Simulation summary

Compound; Symmetry; Case; Theory; Remark; Result; measured
NaBSe₂; I-42d; -; RPA@r²SCAN; doubtful: it includes the strain energy of another functional's geometry; formation energy -0.66 eV per atom; -
xenon; P6₃/mmc; -; r²SCAN+D4+SOC; -; energy relative to fcc 0.00 meV atom⁻¹; -
Ir₆CrHf; P4/mmm; -; DFT (PBEsol); -; bulk modulus B 325 GPa; -
Ni₂Cu₄Ti₂B; I4/mmm; -; DFT (r2SCAN); -; lowest zone-centre optic mode frequency (negative when imaginary) -64.17 cm^-1; -
Ga₂AuAgSe₄; I-4; +2.25% strain along [100], no Poisson relaxation; DFT (r2SCAN); -; "strain energy 2.975 meV atom⁻¹; applied uniaxial stress (σ > 0 for tension) 1.775 GPa"; -
ordered In₀.₇₅Al₀.₂₅As₀.₅Sb₀.₅; P-4m2; -; CAM-B3LYP; -; calculated smallest direct gap 2.885 eV; -
CuAuSr₂P₂; P-6m2; -; PET-OMat-S (machine-learned potential); -; formation energy -0.86 eV per atom; -
ordered Sn₃Te₀.₅Se₀.₅; Pmm2; -; DFT (r2SCAN); doubtful; near-Fermi-level density of states (DOS, window half-width ≈ 0.4 eV) 0.380 states/eV per atom; -
CdGeIn₂O₅; P3m1; -; TASK; -; electron effective mass m* 0.28 m0; -
dicobalt silicide; Fm-3m; -; HSEsol; -; calculated energy band gap 0.00 eV; Co2Si (Pnma): band gap 0 eV (metallic, no gap)
ordered AgInS₁.₅Te₀.₅; C2; -; SG4; without LO-TO splitting; ω_max(Γ) 302 cm^-1; -
Pt₂RhFe₅; I4/mmm; -; DFT (PBEsol); -; "near-Fermi-level density of states (DOS, window half-width ≈ 0.2 eV) 1.126 states/eV per atom; spin polarisation of the electronic states near the Fermi level -25.99 %; largest on-site spin moment 2.809 Bohr magnetons"; -
trizinc divanadate; R-3m; -2% (0001) biaxial strain; hybrid DFT (HSE06); -; calculated energy band gap 4.48 eV; unstrained Zn3V2O8 (Cmce): band gap 2.96 eV (powder, UV-vis absorption edge with integrating sphere)
Y2AgCd; P4/mmm; +3.6% biaxial strain in the (001) plane, other dimensions held; DFT (PBEsol); -; "near-Fermi-level density of states (DOS, window half-width ≈ 0.2 eV) 0.975 states/eV per atom; Fermi velocity averaged over the Fermi surface 2.895 10⁵ m/s; strain energy 26.19 meV atom⁻¹; ⟨σ∥⟩ (tension positive) 4.634 GPa"; -
InAlS3; R3c; -; HSE06@PBE; -; calculated smallest direct gap 2.764 eV; -
AsFCl₂; Cm; -; r²SCAN+D3(BJ); "doubtful: it relaxed to a cell whose proportions differ from the given one's by over 8%; without LO-TO splitting"; ω_max(Γ) 582 cm^-1; -
IrYP; P-6m2; -; DFT-LDA; -; calculated energy band gap 0.00 eV; -
ordered PbS₀.₂Se₀.₄Te₀.₄; R-3m; R-3m ordering, 14% unlike pairs; GFN1-xTB (tight binding); -; atomic volume 26.9 Å³/atom; -
lanthanum pyrosilicate; Fd-3m; -; DFT (r2SCAN); doubtful; mh* (harmonic average over directions) 0.824 m0; -
WV₃P₄O₂₀; P2; -; DFT (r2SCAN); -; calculated k-mesh bandgap (can be wider than the actual bandgap, values under 0.1 eV given as 0) 0.00 eV; -
FePd₂Co₂; I4mm; -; DFT (r2SCAN); doubtful: it relaxed to a cell whose proportions differ from the given one's by over 8%; "near-Fermi-level density of states (DOS, window half-width ≈ 0.2 eV) 0.746 states/eV per atom; spin polarisation of the electronic states near the Fermi level -66.31 %; G_VRH 53.01 GPa; E_Hill 145.2 GPa; C11 257.2 GPa; C12 109.8 GPa"; -
Cd₂GaFe₃; P4/mmm; -; DFT-LDA; doubtful: it relaxed to a cell whose proportions differ from the given one's by over 8%; "near-Fermi-level density of states (DOS, window half-width ≈ 0.2 eV) 0.931 states/eV per atom; spin polarisation of the electronic states near the Fermi level -68.53 %; G_VRH 58.01 GPa; E_Hill 154.7 GPa; C11 235.2 GPa; C12 102.6 GPa"; -
CrMnTiO₆; P312; -; SCAN+rVV10; not the ground state; "near-Fermi-level density of states (DOS, window half-width ≈ 0.2 eV) 0.348 states/eV per atom; spin polarisation of the electronic states near the Fermi level 100 %; largest on-site spin moment 2.694 Bohr magnetons"; -
PtSn₂HfS₈; P3m1; -; evGW0@PBEsol; -; "strong-absorption edge at α = 10 × 10⁴ cm⁻¹ 2.429 eV; 589 nm reflectivity 29.70 %; RI at 589 nm 3.395; extinction coefficient at 589 nm 0.014; RI at 193 nm 2.641; extinction coefficient at 193 nm 1.780"; -
VNbBr₆; Fm-3m; -; PBEsol+DMFT; -; "largest local d moment surviving at long times in the paramagnet 2.939 Bohr magnetons; largest instantaneous d-shell magnetic moment 3.041 Bohr magnetons"; -
ZrPbS₃; Pm-3m; -; DFT-LDA; -; atomic volume 23.6 Å³/atom; ZrPbS3 (Pnma): volume 23.63 Å³/atom (diffraction)
Pd₄MnSc₅; P4/mmm; AFM stacking of FM (100) layers; MS0; -; near-Fermi-level density of states (DOS, window half-width ≈ 0.4 eV) 0.751 states/eV per atom; -
V₂Zr₃C₃N₂; I4/mmm; -; MACE-MPA-0 (machine-learned potential); -; bulk modulus B 209 GPa; -
PbCo₇; I4/mmm; -; MACE-MPA-0 (machine-learned potential); -; "G_VRH 63.78 GPa; E_Hill 170.2 GPa; C11 253.9 GPa; C12 122.8 GPa; C13 149.0 GPa; C33 199.4 GPa"; -
NiPdZn10; Imm2; -; DFT (r2SCAN); -; "unit cell dimension a 8.143 Å; cell parameter along the b axis 8.517 Å; c 4.668 Å; density ρ 8.401 g cm⁻³; mean nearest-neighbor separation 2.599 Å; distance from zinc to the closest atom in its first coordination shell 2.588 Å"; -
distrontium stannate; P4₂/ncm; uniaxial strain ∥ [001]: +1%; PBEsol0; -; calculated energy band gap 5.21 eV; unstrained Sr2SnO4 (Cmce): optical gap 4.6 eV (roughly, at an unstated temperature, by optical absorption)
InCo₂Ni₂Pd; P3m1; -; SevenNet-l3i5 (machine-learned potential); -; atomic volume 13.4 Å³/atom; -